Computed values

Formula	Symmetry	Functional	Volume [Å^3/atom]	expt.
hexagonal TmH$_3$	P6$_3$/mmc, hexagonal	SevenNet-l3i5 (machine-learned potential)	9.0	-
Sc2HfNiCu2Al3	Amm2	DFT (r2SCAN)	16.1	-
ZrNbFe2P2	Pmn21	DFT-PBEsol	13.0	-
monoclinic Bi$_2$Si$_2$O$_7$	C2/m, monoclinic	DFT-PBEsol	13.9	-
monoclinic GaCsH$_2$	P2$_1$/m, monoclinic	DFT-PBEsol	21.6	-
hexagonal SnTaSe$_2$	P-6m2, hexagonal	MACE-MPA-0 (machine-learned potential)	24.1	-
rhombohedral TaTiCN	R3m, rhombohedral	DFT (r2SCAN)	10.4	-
monoclinic ZnSr$_2$O$_3$	C2/c, monoclinic	hybrid DFT (HSE06)	15.2	-
tetragonal SnAg$_2$CaS$_4$	I-42m, tetragonal	DFT-PBEsol	24.7	-
Al2PAs	P-6m2	PET-OMAD-S (machine-learned potential)	17.0	-
tetragonal Pt$_6$CrV	P4/mmm, tetragonal	DFT (r2SCAN)	14.8	-
orthorhombic LaSi	Cmcm, orthorhombic	DFT (LDA)	24.2	LaSi (Pnma): volume = 25.16 Å³/atom (diffraction)
tetragonal Al$_2$Ag$_2$Sr	I4/mmm, tetragonal	DFT-PBEsol	21.5	-
rhombohedral BiAuAg$_2$Ca$_4$	R-3m, rhombohedral	HISS	27.0	-
hexagonal ZnRhY	P-62m, hexagonal	r2SCAN+rVV10	18.5	-
monoclinic Cu$_3$Sc$_3$Se$_4$S$_2$	Cm, monoclinic	MACE-MPA-0 (machine-learned potential)	20.3	-
monoclinic AlGa$_2$AsSe$_3$	Cm, monoclinic	hybrid DFT (HSE06)	24.8	-
orthorhombic Al$_2$Ga$_2$PSb$_2$As	Pmm2, orthorhombic	GAM	26.6	-
orthorhombic BiSnAu$_2$	Pmmn, orthorhombic	DFT-PBEsol	23.8	-
orthorhombic Zn$_6$Te$_5$Se	I222, orthorhombic	SevenNet-l3i5 (machine-learned potential)	25.8	-
monoclinic Co$_3$Sc$_6$As$_2$P	C2, monoclinic	DFT (r2SCAN)	17.0	-
tetragonal Pt$_5$Pd$_4$	I4/mmm, tetragonal	DFT-PBEsol	14.8	-
rhombohedral AlPd$_2$Sr	R-3m, rhombohedral	PET-OMat-S (machine-learned potential)	22.6	-
orthorhombic CSnPb$_2$	Pmn2$_1$, orthorhombic	DFT (r2SCAN)	28.0	-